Computed values

## chalcopyrite CuBS$_2$, uniaxially strained by +3% along [001]
DD-RSH-CAM results
calculated band gap: 3.31 eV
observed: CuBS2 (I-42d): optical gap = 3.61 eV (at an unstated temperature, by diffuse reflectance, on a powder)

## MgCN$_2$ in R$\bar{3}$m, uniaxially strained by -0.5% along [0001]
DD-r2SCANH results
calculated band gap: 6.61 eV

## V$_5$Al in Cmmm, at 20 gigapascals
DFT-LDA results
calculated band gap: 0.00 eV

## Heusler TiPd$_2$Sn in Fm$\bar{3}$m
DFT-LDA results
calculated band gap: 0.00 eV

## GaB$_3$As$_3$Bi in P3m1
B3LYP results
calculated band gap: 1.00 eV

## KMgSb in P4/nmm
DD-r2SCANH results
calculated band gap: 2.29 eV

## ordered In$_{0.5}$Ga$_{0.5}$ in P4/mmm
DFT-LDA results
calculated band gap: 0.00 eV

## Ba4SbP in Cmcm
hybrid DFT (HSE06) results
calculated band gap: 0.00 eV

## AlSb in F-43m, -2% uniaxial strain along [111]
DFT (r2SCAN) results
calculated band gap: 1.31 eV
observed: unstrained AlSb (F-43m): band gap = 1.6 eV

## TiAlO3 in R-3
DFT (PBEsol) results
calculated band gap: 0.00 eV

## CdNSe$_3$ in R$\bar{3}$
DFT (r2SCAN) results
calculated band gap: 0.00 eV

## vacancy-ordered double perovskite Rb$_2$SnCl$_6$, uniaxially strained by -1% along [001]
RS-DDH results
calculated band gap: 5.46 eV
observed: unstrained Rb2SnCl6 (Fm-3m): optical gap = 4.42 eV (powder, diffuse reflectance)

## Cd2SiO4 in C2/m
rSCAN results
calculated band gap: 1.42 eV

## Ba2Nb2O7 in C2/m
DFT (PBEsol) results
calculated band gap: 4.34 eV

## Sr$_2$CuIn$_3$ in Cm, at the lattice parameters of Sr$_2$AuIn$_3$
r2SCAN+SOC results
calculated band gap: 0.00 eV

## InBiS2 in C2/m, at 2 GPa
DFT (r2SCAN) results
calculated band gap: 0.00 eV